DFT results

We ran PET-MAD-S 1.6 (machine-learned potential) on 6H-ZnSe in P63mc (+3% uniaxial strain along [1-100]) and found that its average volume per atom is 23 Å³ per atom. Experiment gives unstrained ZnSe (F-43m) a volume of 22.55 Å³/atom (diffraction). We ran LDA on CaLi2Si2 in I4/mmm (at 6 GPa) and found that its average volume per atom is 16 Å³ per atom. When trigonal Ga3PAsSb in P3m1, no. 156 is calculated with r2SCAN+rVV10, the average volume per atom is 24 Å³ per atom. When D022-TiGa3 in I4/mmm (-3% uniaxial strain along [110]) is calculated with GGA-PBE, the average volume per atom is 16 Å³ per atom. In experiments on unstrained TiGa3 (I4/mmm), the volume is 15.75 Å³/atom (diffraction). When ZrScInC in P-6m2 (-2% biaxial strain in the (10-10) plane) is calculated with r²SCAN, the average volume per atom is 18 Å³ per atom. When cubic MgTi2O4 in Fd-3m, no. 227 ((001) in-plane biaxial strain of -2.4%) is calculated with PET-OMat-S (machine-learned potential), the average volume per atom is 11 Å³ per atom. We ran LAK on fluorite titanium(IV) oxide in Fm-3m, no. 225 (under 6 GPa) and found that its average volume per atom is 9 Å³ per atom. Experimentally, TiO2 (P42/mnm) at ambient pressure has a volume of 10.40 Å³/atom (diffraction). When hexagonal Ru2Ni in P-62m, no. 189 is calculated with GGA-PBE, the average volume per atom is 13 Å³ per atom.